DFT results

DFT-LDA gives tetragonal CoMn4P [P4/mcc, tetragonal] a D(E) averaged from about 0.4 eV below to about 0.4 eV above EF of 1.320 states/eV per atom.
DFT (PBE) gives monoclinic HfTa5C3Si3 [Cm, monoclinic] (-3% biaxial strain in the (001) plane) a D(E) averaged from about 0.4 eV below to about 0.4 eV above EF of 0.383 states/eV per atom.
In experiments on NiCo (alloy, Fm-3m), the ordered moment is 1.8 μB (for Co, neutron diffuse scattering). DFT-LDA gives cubic NiCo [Fd-3m, cubic] a D(E) averaged from about 0.4 eV below to about 0.4 eV above EF of 1.250 states/eV per atom, a degree of spin polarisation around EF of -57.42 % and a highest spin moment of any atom of 1.589 Bohr magnetons.
DFT-LDA gives monoclinic Al2B4N5P [Cm, monoclinic] (at 1.5 GPa) a D(E) averaged from about 0.4 eV below to about 0.4 eV above EF of 0.089 states/eV per atom.
r2SCAN meta-GGA predicts that monoclinic Hf3CN2 [P2_1/m, monoclinic] (+2% biaxial strain in the (001) plane) has a D(E) averaged from about 0.4 eV below to about 0.4 eV above EF of 0.246 states/eV per atom and a mean in-plane stress σ∥ (positive = tensile) of 10.64 GPa.
DFT (PBE) gives cubic Ir4InLiO8 [F-43m, cubic] (+1% biaxial strain in the (001) plane) a D(E) averaged from about 0.4 eV below to about 0.4 eV above EF of 0.332 states/eV per atom, a strain energy Es of 1.087 meV/atom and a mean in-plane stress σ∥ (positive = tensile) of 1.436 GPa.
DFT (PBE) gives Co4Hf4Si7 [I4/mmm] (+2% biaxial strain in the (001) plane) a D(E) averaged from about 0.4 eV below to about 0.4 eV above EF of 0.471 states/eV per atom, a strain energy Es of 14.07 meV/atom and a mean in-plane stress σ∥ (positive = tensile) of 7.989 GPa.
r2SCAN meta-GGA gives tetragonal MoReO6 [P42_12, tetragonal] a D(E) averaged from about 0.4 eV below to about 0.4 eV above EF of 0.163 states/eV per atom.
DFT (PBE) gives rhombohedral In [R-3m, rhombohedral] a D(E) averaged from about 0.4 eV below to about 0.4 eV above EF of 0.463 states/eV per atom and a highest Γ-point phonon frequency of the simulation cell of 125.6 1/cm.
DFT-LDA gives rhombohedral Si7C6Ge [R3m, rhombohedral] (remark: doubtful: the k-mesh, or the interpolation on it, may be too coarse) a D(E) averaged from about 0.4 eV below to about 0.4 eV above EF of 0.127 states/eV per atom.
PBE+D4 gives hexagonal CdS [P-6m2, hexagonal] a D(E) averaged from about 0.4 eV below to about 0.4 eV above EF of 0.180 states/eV per atom and an energy difference ΔE with respect to the zincblende phase of 263.8 meV/atom.
DFT (PBE) predicts that hexagonal Laves phase Cr2Ta (at 20 GPa) has a D(E) averaged from about 0.4 eV below to about 0.4 eV above EF of 0.913 states/eV per atom.
AM05 predicts that Mo2CrN3 [Cmc21] has a D(E) averaged from about 0.4 eV below to about 0.4 eV above EF of 0.629 states/eV per atom.
DFT (PBEsol) gives rhombohedral TaCrC2 [R-3m, rhombohedral] (spins alternating (0001) planes) a D(E) averaged from about 0.4 eV below to about 0.4 eV above EF of 0.563 states/eV per atom, a highest spin moment of any atom of 1.520 Bohr magnetons and a total energy with respect to the ferromagnetically initialized calculation of -2.17 meV per Cr atom.
Measurements on unstrained CoFe (Pm-3m) find an ordered moment of 2.9 μB (for Fe, ordered alloy, neutron diffraction and magnetometer). DFT (PBEsol) predicts that CoFe [P-3m1] (-1.5% biaxial strain in the (10-10) plane, other dimensions held) (remark: doubtful) has a D(E) averaged from about 0.4 eV below to about 0.4 eV above EF of 1.332 states/eV per atom, a highest spin moment of any atom of 1.329 Bohr magnetons, a strain energy Es of 9.172 meV/atom and a mean in-plane stress σ∥ (positive = tensile) of -9.128 GPa.
revPBE predicts that monoclinic W4Ge3Si5 [Cm, monoclinic] has a D(E) averaged from about 0.4 eV below to about 0.4 eV above EF of 0.189 states/eV per atom.
DFT (PBE) predicts that Mo4Hf4CN7 [Amm2] (at 5 GPa) has a D(E) averaged from about 0.4 eV below to about 0.4 eV above EF of 0.418 states/eV per atom.
rev-vdW-DF2 gives orthorhombic VMo2WS8 [Imm2, orthorhombic] (-3.6% biaxial strain in the (010) plane) a D(E) averaged from about 0.4 eV below to about 0.4 eV above EF of 0.294 states/eV per atom, a strain energy Es of 41.45 meV/atom and a mean in-plane stress σ∥ (positive = tensile) of -11.03 GPa.
DFT (PBEsol) predicts that Ba3CoTa2O9 [P-3m1] has a D(E) averaged from about 0.4 eV below to about 0.4 eV above EF of 0.232 states/eV per atom, a degree of spin polarisation around EF of -98.92 % and a highest spin moment of any atom of 2.584 Bohr magnetons.
r2SCAN meta-GGA predicts that hexagonal ReMo3S8 [P-6m2, hexagonal] has a D(E) averaged from about 0.4 eV below to about 0.4 eV above EF of 0.258 states/eV per atom.
PBE+U gives Li2Ni3SbO8 [R-3m] a D(E) averaged from about 0.4 eV below to about 0.4 eV above EF of 0.301 states/eV per atom, a degree of spin polarisation around EF of 99.99 % and a highest spin moment of any atom of 1.324 Bohr magnetons.
MS2 predicts that beta-Co (no spin) has a D(E) averaged from about 0.4 eV below to about 0.4 eV above EF of 1.572 states/eV per atom.
DFT (PBEsol) predicts that orthorhombic Ag2NiPd [Pmmm, orthorhombic] (no spin) (remark: doubtful) has a D(E) averaged from about 0.4 eV below to about 0.4 eV above EF of 1.018 states/eV per atom.
r2SCAN meta-GGA predicts that trigonal Al10TaNb [P312, trigonal] (remark: doubtful) has a D(E) averaged from about 0.4 eV below to about 0.4 eV above EF of 0.455 states/eV per atom.